silver tetrathiophosphate (space group #31) was studied in optB88-vdW, where its theoretical direct band gap equals 1.013 eV. Experimentally, it has an optical gap of 2.43 eV (at room temperature, by diffuse reflectance).
Within SevenNet-l3i5 (machine-learned potential), NiRhAl2 (space group #156) is found to have an arithmetic mean of the Voigt and Reuss shear moduli of 32.59 GPa, a Hill-averaged Young's modulus of 89.51 GPa, a stiffness matrix element C11 of 147.6 GPa, a stiffness matrix element C12 of 89.19 GPa, a stiffness matrix element C13 of 96.48 GPa and a stiffness matrix element C33 of 224.5 GPa.
Within DFT-PBEsol, HgZn4S2Te3 (space group #160) is found to have a ΔHf of -0.42 eV/atom.
Within SevenNet-l3i5 (machine-learned potential), HfZr2 (space group P6/mmm) (-1.5% biaxial strain in the (0001) plane, other dimensions held) is found to have a strain energy of 9.029 meV/atom and a mean biaxial stress (tension positive) of -4.331 GPa.
Mo2RhAl9 (space group #149) was studied in r²SCAN+SOC, where its density of electronic states g(E) within roughly 0.4 eV on either side of the Fermi level equals 0.326 states/eV per atom.
Cd4ZnGa (space group #123) was studied in DFT-HSE06, where its lowest zone-center optical phonon frequency (negative if imaginary) equals 17.60 1/cm.
CsRbKSb (space group F-43m) was studied in PET-OMat-S+D3(BJ) (machine-learned potential) (remark: without LO-TO splitting), where its highest-frequency Γ mode without LO–TO splitting equals 102 1/cm.
hexagonal zinc sulphide (+2% biaxial strain in (10-10), no Poisson relaxation) was studied in PET-OMAD-S (machine-learned potential), where its strain energy equals 8.102 meV/atom and its mean biaxial stress (tension positive) equals 3.252 GPa.
Zr2CuSb3 (space group P-4m2) was studied in SCAN, where its density of electronic states g(E) within roughly 0.2 eV on either side of the Fermi level equals 0.536 states/eV per atom.
BaIn2Ga2 (space group #139) (ε_biax = +2.4% in the (110) plane) was studied in DFT-PBEsol, where its lowest zone-center optical phonon frequency (negative if imaginary) equals 44.29 1/cm.
MoAlC (space group #129) was studied in LAK (remark: doubtful: it includes the strain energy of another functional's geometry), where its ΔHf equals 0.17 eV/atom.
Within evGW@r²SCAN, Ba2GaVO6 (space group Fm-3m) (on the lattice of Ba2GaTaO6) is found to have a theoretical band-gap energy of 3.44 eV.
Within DFT-PBEsol, monoclinic tungsten(VI) oxide (space group #14) is found to have a volume per atom of 13.7 Å³/atom. In experiments on WO3 (P21/c), the volume is 13.24 Å³/atom (diffraction).
ScInS2 (space group #160) was studied in LMBJ, where its electron band mass equals 0.35 mₑ.
AuAg4Sn (space group #12) was studied in DFT-r2SCAN, where its lowest zone-center optical phonon frequency (negative if imaginary) equals 53.69 1/cm.
Within HSE06+D3(BJ), rhombohedral indium monoselenide (ε_biax = -2% in the (0001) plane) is found to have a theoretical band-gap energy of 1.56 eV. In experiments on unstrained InSe (R3m), the band gap is 1.26 eV (300 K, Photoluminescence).
SnPb3O8 (space group Pm) was studied in DFT-r2SCAN, where its average distance d_avg from Pb to the 7 nearest atoms equals 2.242 Å and its average distance d_avg from Sn to the 7 nearest atoms equals 2.167 Å.
Within DFT-HSE06, Zr2PdPt3Al2 (space group P3m1) is found to have a theoretical band-gap energy of 0.00 eV.
Within mBJ, BeZn2S3 (space group #160) (remark: doubtful) is found to have an electron band mass of 0.30 mₑ.
In4BP5 (space group R3m) (on the lattice of Ga4BP5) was studied in DFT-r2SCAN, where its nearest-neighbor distance averaged over all atoms equals 2.225 Å and its average distance from the In site to its 4 nearest neighbors equals 2.346 Å.
Sr3MgGe2 (space group #224) was studied in DFT-PBEsol, where its volume per atom equals 33.2 Å³/atom.
Within DFT-r2SCAN, ZrRuRhGa (space group #216) (+1.12% shear, axes [110] and [001]) is found to have a nearest-neighbor distance averaged over all atoms of 2.697 Å, a min. Zr–1NN distance of 2.700 Å and a d_max from Zr to its first coordination shell of 2.725 Å.
Ag2InBSe4 (space group #82) was studied in PET-OMat-S (machine-learned potential), where its ΔHf equals -0.24 eV/atom.
Within SevenNet-l3i5 (machine-learned potential), Li2SrPbBi2 (space group #164) is found to have a ΔHf of -0.52 eV/atom.